DFT results

We ran DFT (PBEsol) on rock-salt TiN (Fm-3m) (+1.5% uniaxial strain along [110], other dimensions held) and found that its min. optical phonon freq. at Γ (imag. as negative) is 508.4 cm-1. We ran DFT (PBEsol) on perovskite KMgF3 (Pm-3m) and found that its min. optical phonon freq. at Γ (imag. as negative) is 147.5 cm-1, its average ε∞ is 2.097, its directionally averaged long-wavelength refractive index is 1.448 and its Δn (ne − no) is 0.000. In experiments on it, the electronic permittivity is 1.85 (single crystal, infrared reflectivity at room temperature) and the refractive index is 1.404 (at 632.8 nm). We ran rVV10 on trigonal ordered GaTe0.25Se0.75 (P3m1) (+2.25% strain applied along the [11-20] axis) and found that its min. optical phonon freq. at Γ (imag. as negative) is 16.00 cm-1. When RhAl3 (P4/mmm) is calculated with DFT (r2SCAN), the min. optical phonon freq. at Γ (imag. as negative) is 121.1 cm-1.